First-principles data

r²SCAN gives a (11-20) film of ScB2 (about 8 Å thick, with Mg for the outermost Sc) (remark: doubtful) a mean density of states in a window of roughly ±0.2 eV centred on E_F of 0.333 states/eV per atom.
SCAN predicts that body-centered cubic Na has a mean density of states in a window of roughly ±0.4 eV centred on E_F of 0.465 states/eV per atom.
PET-OMat-S (machine-learned potential) predicts that NbTi2N3 (space group Immm) (remark: without LO-TO splitting) has a maximum zone-center phonon frequency (no LO-TO splitting) of 549 cm-1.
HSE06 predicts that a Pb substitutional on Al (site 4 of 4) in ordered Ga0.2Al0.8As (space group Cm) (1/20 substitution) has a calculated max. energy gap near E_F of 1.260 eV, a calculated HOMO-LUMO gap of 0.373 eV, a net spin magnetic moment per cell of 1 Bohr magnetons and a largest single-site spin moment (m_max) of 0.091 Bohr magnetons.
PBE predicts that the (110) surface of YRuBi (space group F-43m) (4.7 Å film) has a mean density of states in a window of roughly ±0.2 eV centred on E_F of 0.914 states/eV per atom.
HSE06 gives an As substitutional on Se in In4TeSeS2 (space group P3m1) (1/4 substitution) (remark: doubtful) a net spin magnetic moment per cell of 0.500 Bohr magnetons and a largest single-site spin moment (m_max) of 0.121 Bohr magnetons.
PBE predicts that the (10-10) surface of SnGe (space group P63/mmc) (7.1 Å film) has a work function of 4.30 eV.
PBE+D3 gives PbF4 (space group I4/mmm) a calculated VBM–CBM gap of 2.10 eV.
vdW-DF-C09 gives the (100) surface of FeAlF5 (space group Immm) (3.6 Å film) an electron affinity (EA) of 5.04 eV.
r²SCAN gives a Se substitutional on N (next to 6 Sc) in Sc2YN3 (space group P4/mmm) (dopant: Se, 16.7%) a cell parameter a of 3.406 Å, a cell length c of 14.93 Å, an average distance from the impurity site to the 6 nearest atoms of 2.650 Å and a ΔV_atom/V_atom of 14.22 %.
MACE-MPA-0 (machine-learned potential) gives ordered Si0.5Ge0.5C(110) surface (space group P4/mmm) (8.5 Å thick film) a surface energy γ of 0.51 J/m^2.
LDA predicts that Mo2W3Nb2(100) surface (space group C2/m) (9.9 Å thick film) has a mean density of states in a window of roughly ±0.2 eV centred on E_F of 0.766 states/eV per atom.
PBEsol gives GaYSc3N5 (space group Cmcm) an average nearest-neighbor distance around Y (CN = 6) of 2.301 Å.
MACE-MPA-0 (machine-learned potential) predicts that wurtzite LiCl has a volume of 21.5 Å³/atom. In the lab, LiCl (Fm-3m) shows a volume of 17.00 Å³/atom (diffraction).
optB88-vdW gives a 2D form of 1T-HfS2 (space group P-3m1) (4-layer stack) a cleavage energy E_cl of 0.41 J/m^2.
PBEsol gives TaSiAs(100) surface (space group P4/nmm) (10.4 Å thick film) a mean density of states in a window of roughly ±0.2 eV centred on E_F of 0.443 states/eV per atom.